Crystal & Symmetry & Case & Method & Remark & Result & measured \\
\hline
MAX-phase Mo2GaC & - & uniaxial strain ∥ [1-100]: +2%, transverse dimensions constant & r²SCAN & - & N(E) within ~0.2 eV of E_F 0.555 states/eV per atom; elastic strain energy 4.929 meV/atom; axial stress under uniaxial loading (tensile positive) 5.875 GPa & - \\
rhombohedral SrPH & No. 160 & - & WC & - & atomic volume 20 A^3/atom & - \\
monoclinic Cs2ZrCl4Br2 & No. 12 & - & vdW-DF2 & doubtful & electron effective mass m* 2.61 m₀ & - \\
monoclinic PtS2Cl2 & No. 12 & - & r²SCAN+D3(BJ) & - & atomic volume 21 A^3/atom & - \\
MgZnO2 & P4/nmm & -3% biaxial strain in the (001) plane, other dimensions held & DD-RSH-CAM & - & calculated energy band gap 5.8 eV & Mg0.5Zn0.5O (alloy): band gap 4.5 eV (film, metastable solid solution) \\
Pt3Pd & I4/mmm & - & r²SCAN+SOC & - & N(E) within ~0.2 eV of E_F 1.613 states/eV per atom & - \\
CrNi5 & F-43m & - & r²SCAN & not the ground state & N(E) within ~0.2 eV of E_F 1.280 states/eV per atom; spin polarization near the Fermi level -37.02 %; largest local spin magnetic moment μ_spin 3.351 μ_B & - \\
hexagonal VFeSb & No. 194 & - & PBEsol+DMFT & - & calculated energy band gap 0.0 eV & - \\
cubic Be3HgTe4 & No. 215 & biaxially strained by -1.5% in the (110) plane & r²SCAN & - & minimum optical phonon frequency ω_min at the Γ point (imaginary modes negative) 51.29 1/cm & - \\
monoclinic TlCl2Br & No. 8 & under 4.5 GPa & HSE06+D3 & without LO-TO splitting & highest Γ-point phonon frequency 268 1/cm & - \\
rhombohedral Sc2InS & No. 166 & - & PET-OMat-S (machine-learned potential) & - & minimum optical phonon frequency ω_min at the Γ point (imaginary modes negative) 97.04 1/cm & - \\
Cu3PO4 & P-3m1 & - & r²SCAN+D3(BJ) & - & heat of formation -1.3 eV per atom & - \\
tetragonal MnSnAl & No. 131 & - & GGA-PBEsol & - & heat of formation 0.0 eV per atom & - \\
tetragonal InAlN2 & No. 122 & uniaxially strained by -1.5% along [001] & vdW-DF-cx & - & elastic strain energy 0.947 meV/atom; axial stress under uniaxial loading (tensile positive) -1.490 GPa & - \\
Li2MgHgAs2 & P-4m2 & - & SOGGA & - & bulk elastic modulus 52 GPa & - \\
fcc Pt & - & (110) biaxial strain, ε_∥ = +1%, ε_⊥ = 0 & GGA-PBEsol & - & N(E) within ~0.2 eV of E_F 1.820 states/eV per atom; mean magnitude of the group velocity on the Fermi surface 4.252 10⁵ m/s; direction-averaged ω_p 8.688 eV; orientation-averaged ρλ product 3.492 10⁻¹⁶ Ω m²; elastic strain energy 5.835 meV/atom; average in-plane normal stress (+ tensile, − compressive) 5.880 GPa & unstrained Pt (Fm-3m): plasma energy 6.6 eV (300 K, infrared Drude fit) \\
orthorhombic CsRb4I4Cl & No. 71 & - & HSE & - & maximum zone-centre vibrational frequency of the computational cell 99.51 1/cm; CsRb4I5–CsRb4Cl5 mixing energy (Immm endmembers as reference) 13.11 meV/atom & - \\
hexagonal AgAlO2 & No. 194 & - & HSE06+BSE & - & exciton binding energy (lowest direct state) 0.317 eV; n at 589 nm including e–h interaction 2.464 & - \\
rhombohedral Ti2Pt2GeSn & No. 160 & - & DFT-LDA & - & calculated smallest direct gap 1.096 eV & - \\
trigonal Mg2ZnAs2 & No. 156 & - & PET-OMat-S (machine-learned potential) & - & heat of formation -0.5 eV per atom & - \\
monoclinic In2Te5 & No. 12 & uniaxially strained by +2.25% along [010] & r²SCAN+D3(BJ) & - & atomic volume 35 A^3/atom & unstrained In2Te5 (C2/c): volume 35.19 Å³/atom (diffraction) \\
triclinic Mg2Au4SeS7 & No. 1 & - & GGA-PBEsol & doubtful & low-frequency dielectric constant 23 & - \\
tetragonal NaMg2AlS4 & No. 121 & biaxially strained by -2.4% in the (100) plane & r²SCAN+D3(BJ) & - & minimum optical phonon frequency ω_min at the Γ point (imaginary modes negative) 113.0 1/cm; ⟨ε_∞⟩ 3.802; long-wavelength refractive index n_∞ averaged over polarisation directions 1.950 & - \\
monoclinic Nb4As3P & No. 5 & - & r²SCAN & - & avg. distance from As to its 6 NNs 2.613 angstrom; avg. distance from P to its 6 NNs 2.584 angstrom & - \\